Calculated properties

Calculations on Ca2LaNaO12Ti4 (P-42m, no. 111) with DFT (PBE) yield a lattice constant a of 5.442 Å, a lattice constant c of 7.849 Å, a density of 4.469 g/cm³, a mean distance to the nearest neighbour of 2.065 Å, a shortest distance from La to its first shell of neighbours of 2.478 Å and a longest distance from La to its first shell of neighbours of 2.721 Å. With SCC-DFTB (tight binding), we obtain for 2H-silver (+1% uniaxial strain along [0001]) a lowest optical phonon at the zone centre (negative if imaginary) of 39.06 cm⁻¹. With SevenNet-0 (machine-learned potential), we obtain for LuRbSe2 (R-3m, no. 166) (+4.5% shear strain between [11-20] and [1-100]) an energy relative to the unstrained cell of 4.245 meV/atom and a shear stress of 1.020 GPa. With DFT (r2SCAN), we obtain for AuLi2P (P63/mmc, no. 194) a volume of 15.3 Å³/atom. With DFT (r2SCAN), we obtain for Al10TaW (P312, no. 149) a formation energy of -0.19 eV/atom. In experiments on MgCO3 (R-3c), the volume is 9.29 Å³/atom (diffraction). With r²SCAN+D3(BJ)-ATM, we obtain for magnesite (magnesium carbonate) a volume of 9.2 Å³/atom. With HSE06@PBE, we obtain for a freestanding sheet of GeSb2SeTe3 (-0.5% biaxial strain in its plane) a calculated band gap of 0.68 eV. With r²SCAN+SOC, we obtain for a freestanding sheet of GeSSe3Sn (remark: doubtful) an ionization energy of 6.21 eV.